Calculated properties

PBE+D3(BJ) run on zincblende indium monophosphide, (110)-oriented surface, 12.5 Å slab finished: computed lowest direct bandgap = 1.132 eV; vs observed: bulk InP (sphalerite, F-43m): band gap 1.35 eV (at Γ)
PBE run on scheelite-type lead(II) tungstate, (001)-oriented surface, 9.2 Å slab finished: computed lowest direct bandgap = 3.322 eV; vs observed: bulk PbWO4 (scheelite, I41/a): band gap 3.9 eV
PBEsol run on Mg2AsI (P3m1, trigonal), (11-20)-oriented surface, 6.2 Å slab finished: computed lowest direct bandgap = 0.906 eV
PBEsol run on potassium thallium bromide (KTlBr2) (P-3m1, trigonal), (11-20)-oriented surface, 6.8 Å slab finished: computed lowest direct bandgap = 2.879 eV
HSE06@PBE run on magnesium ditantalate (P42/mnm, tetragonal), (001)-oriented surface, 9.2 Å slab finished: computed lowest direct bandgap = 4.594 eV; vs observed: bulk MgTa2O6 (P42/mnm): band gap 4.28 eV (absorption edge in optical transmission)
PBE+D4 run on GaBNP (R3m, rhombohedral) finished: computed lowest direct bandgap = 0.680 eV
HSE06@PBE run on magnesium zinc oxide (MgZn5O6) (P31m, trigonal), (10-10)-oriented surface, 4.9 Å slab finished: computed lowest direct bandgap = 3.575 eV
HSE06@PBE run on rutile-type silicon(IV) oxide, (100)-oriented surface, 12.6 Å slab finished: computed lowest direct bandgap = 6.740 eV; vs observed: bulk SiO2 (P42/mnm): optical gap 8.75 eV (single crystal, 290 K, optical absorption threshold)
PBEsol+D3(BJ) run on wurtzite gallium mononitride (P63mc, hexagonal) finished: computed lowest direct bandgap = 2.011 eV; vs observed: band gap 3.4 eV (wurtzite, at Γ)
PBE run on O3-sodium cobalt oxide (R-3m, rhombohedral) finished: computed lowest direct bandgap = 1.081 eV
HSE06@PBE run on ZnWO4 (P2/c), (001) surface, 7.5 Å film finished: computed lowest direct bandgap = 4.826 eV
PBE0 run on tin silicide (SnSi2) (I41/amd, tetragonal), (101)-oriented surface, 8.0 Å slab, dangling bonds saturated with H finished: computed lowest direct bandgap = 2.205 eV
PW91 run on ordered Ba0.5Ca0.5F2 (R-3m, rhombohedral), (11-20)-oriented surface, 10.3 Å slab finished: computed lowest direct bandgap = 5.376 eV
HSEsol run on Zn2SeTe (P3m1), (11-20) surface, 4.1 Å film finished: computed lowest direct bandgap = 3.628 eV; vs observed: bulk ZnSe0.5Te0.5 (alloy, F-43m): band gap 2.3 eV
HSE06@PBE run on ordered HfS0.5Se1.5 (P-3m1, trigonal), atomically thin sheet, 1L nanosheet finished: computed lowest direct bandgap = 1.500 eV; vs observed: bulk HfS0.5Se1.5 (alloy, P-3m1): band gap 1.35 eV (300 K, optical absorption edge)
PBE0@PBE run on Mg2PCl (P-6m2), (11-20) surface, 11.2 Å film finished: computed lowest direct bandgap = 3.180 eV
PBEsol run on θ-aluminium oxide finished: computed lowest direct bandgap = 4.518 eV; vs observed: Al2O3 (R-3c): band gap 9.57 eV (at an unstated temperature, by vacuum ultraviolet spectroscopy)
PBEsol run on 2H-WTe2 (P63/mmc), sheet, 1 layer finished: computed lowest direct bandgap = 1.123 eV
HSE06@PBE run on monoclinic aluminum orthoniobate (C2/m, monoclinic), (100)-oriented surface, 11.6 Å slab finished: computed lowest direct bandgap = 5.447 eV
RPBE+D3 run on InGaAlP3 (P3m1) finished: computed lowest direct bandgap = 1.144 eV
r²SCAN+rVV10 run on ordered BiSbSe1.5Te1.5 (Cm, monoclinic), atomically thin sheet, 1L nanosheet finished: computed lowest direct bandgap = 1.283 eV
PBE run on ordered ZnS0.5Se0.5 (Cm, monoclinic), (010)-oriented surface, 9.7 Å slab finished: computed lowest direct bandgap = 2.509 eV
HSE03 run on BiSbTe3 (C2/m, monoclinic) finished: computed lowest direct bandgap = 0.188 eV
PBE run on YTaO4 (P21) finished: computed lowest direct bandgap = 3.351 eV; vs observed: YTaO4 (C2/c): optical gap 5.0 eV (single crystal, absorption edge from Tauc plots of polarized transmittance)
HSE06@PBE run on niobia (P21/m, monoclinic), atomically thin sheet, 1L nanosheet finished: computed lowest direct bandgap = 4.843 eV; vs observed: bulk Nb2O5 (orthorhombic, Pbam): band gap 3.5 eV
TPSS run on zinc-blende AlP (F-43m) finished: computed lowest direct bandgap = 3.418 eV; vs observed: smallest direct gap 3.62 eV (experimental value from Madelung's handbook)
LDA run on Ge3SSeTe (Cm), (010) surface, 4.0 Å film finished: computed lowest direct bandgap = 0.956 eV
r2SCAN run on WSSe (P-3m1, trigonal), atomically thin sheet, 3L finished: computed lowest direct bandgap = 1.861 eV; vs observed: WSSe (alloy, P63/mmc): optical gap 1.77 eV (1 layer, micro-photoluminescence peak)
LDA run on HfSSe (P3m1), sheet, 3 layers finished: computed lowest direct bandgap = 1.238 eV
PBE run on α-lithium metagallate, (11-20)-oriented surface, 8.7 Å slab finished: computed lowest direct bandgap = 2.783 eV; vs observed: bulk LiGaO2 (orthorhombic, Pna21): band gap 5.6 eV
r²SCAN+rVV10 run on ScSb3Se2Te4 (Pm), sheet, 1 layer finished: computed lowest direct bandgap = 1.365 eV
GLLB-SC run on rutile titanium(IV) oxide (P42/mnm, tetragonal), (001)-oriented surface, 7.4 Å slab finished: computed lowest direct bandgap = 3.445 eV; vs observed: bulk TiO2 (rutile, P42/mnm): smallest direct gap 3.2 eV